First-principles data

We ran DFT-r2SCAN on the (011) surface of ZrNi3Zn9 [C2/m] (no spin) and found that its surface energy is 1.53 J/m2.
We ran DFT-r2SCAN on LaAuO [P4/nmm] and found that its ΔH_f is -2.40 eV per atom.
When a (101̄0)-oriented surface of Tl₄AlBr₃Cl₄ [P6₃, No. 173] is calculated with r2SCAN+rVV10, the ionization potential (IP) is 6.33 eV.
We ran PBE0 on cubic double perovskite Ba₂ScTaO₆ and found that its ΔH_f is -3.35 eV per atom.
When a (112̄0)-oriented surface of MgZrRh₂ [P6₃/mmc, No. 194] is calculated with DFT-r2SCAN, the surface energy is 1.62 J/m2.
When the (010) surface of stibioclaudetite (SbAsO3) [P21/c] is calculated with r2SCAN+rVV10, the ionization potential (IP) is 6.07 eV.
We ran DFT-HSE06 on KCa₄P₂I₃ [R3̄m, No. 166] and found that its calculated band gap is 2.58 eV.
We ran DFT-r2SCAN on LiPd6Pb [P63/mmc] and found that its magnetic moment is 0.00 Bohr magnetons per atom.
We ran optB86b-vdW on Sn₂ClF₅ [P1, No. 1] and found that its area-normalized exfoliation energy is 31.7 meV Å⁻².
We ran DFT-r2SCAN on a (231)-oriented surface of RhPt₄ [I4/m, No. 87] and found that its surface energy is 1.98 J/m2.
We ran r2SCAN+rVV10 on Ba₁₀In₁₂OSe₉ [Cm, No. 8] and found that its V/N is 32.2 A^3/atom.
When a (2̄12)-oriented surface of Cs₇Zn₁₂InSe₁₆ [P1, No. 1] is calculated with r2SCAN+rVV10, the surface energy is 0.39 J/m2.
When Li₃AcN₂ [Ia3̄, No. 206] is calculated with DFT-HSE06, the calculated direct gap E_g^dir is 2.05 eV.
When Ba12Sr5RhU6O36 [P-1] is calculated with DFT-HSE06, the mass density is 6.83 g/cm^3 and the formation energy with respect to competing phases is 28 meV per atom.
When CsTa₂Se₄ [Pmm2, No. 25] is calculated with DFT-r2SCAN, the mass density is 6.91 g/cm^3, the formation energy with respect to competing phases is -6 meV per atom, the E_coh is 4.96 eV per atom and the N(E_F) is 0.36 per eV per atom.
We ran DFT-r2SCAN on a (0001)-oriented surface of Cs₃BiV₂O₈ [P3̄m1, No. 164] (remark: may be polar) and found that its surface energy is 0.56 J/m2.
When CsCl-type VRu is calculated with DFT-r2SCAN, the V/N is 13.5 A^3/atom. Measurements on VRu (Pm-3m) find a volume of 13.37 Å³/atom (diffraction).
We ran DFT-r2SCAN on ThCoAlH₂ [P6₃/mmc, No. 194] and found that its maximum local moment m_max is 0.61 μ_B, its μ_0M_s is 0.15 T, its magnitude of the spin polarization at the Fermi level is 11 % and its energy by which FM order is favored over the best competing order is 12 meV per magnetic atom.
We ran DFT-r2SCAN on YCo [P63/mmc] (remark: another defect is cheaper) and found that its minimum site-exchange energy of two unlike atoms is 3.94 eV.
We ran DFT-r2SCAN on Mn₄Fe₆Hg₃ [P4̄m2, No. 115] and found that its mass density is 9.73 g/cm^3, its formation energy with respect to competing phases is 75 meV per atom, its E_coh is 3.18 eV per atom and its N(E_F) is 0.66 per eV per atom.
When La₂NiCl₄ [P2₁/m, No. 11] is calculated with r2SCAN+rVV10, the ΔH_f is -2.10 eV per atom.
We ran r2SCAN+rVV10 on a (010)-oriented surface of arsenic trisulfide [Pmn2₁, No. 31] and found that its surface energy is 0.12 J/m2.
When a (21̄1̄1)-oriented surface of Sr₉O₆N₂ [P3̄1m, No. 162] is calculated with DFT-r2SCAN (remark: may be polar), the surface energy is 0.74 J/m2.
We ran DFT-r2SCAN on Zr₂AlC MAX phase [P6₃/mmc, No. 194] and found that its shear modulus μ is 98 GPa and its elastic modulus is 236 GPa.
When Sr₈O₇ [Fm3̄m, No. 225] is calculated with DFT-r2SCAN, the shear modulus μ is 51 GPa and the elastic modulus is 125 GPa.
When MgBeF₄ [I4̄, No. 82] is calculated with DFT-HSE06, the calculated band gap is 9.00 eV.
We ran DFT-r2SCAN on Na₂Li₂Zn₃S₅ [R3m, No. 160] and found that its ΔH_f is -1.20 eV per atom.
When SeO2 [Ama2] is calculated with DD-RSH-CAM with spin-orbit coupling, the calculated band gap is 6.53 eV.
We ran the study of adsorption in HSE06 (starting from r2SCAN's structures) on a (001)-oriented surface of W₅ReSi₁₂ [Cmme, No. 67] and found that its energy of chlorine adsorption with the Heyd–Scuseria–Ernzerhof (HSE06) functional is -1.09 eV.
We ran HSE06+D3 on MgCd3I8 [P63mc] and found that its magnetic moment is 0.00 Bohr magnetons per atom.
We ran DFT-r2SCAN on SrNbO3 [Cmcm] and found that its ΔH_f is -3.05 eV per atom.
When MgAl₄As₄Te [Pca2₁, No. 29] is calculated with a fit to the RPA's screening (on r2SCAN's bands), the screening parameter μ is 1.15 Å⁻¹.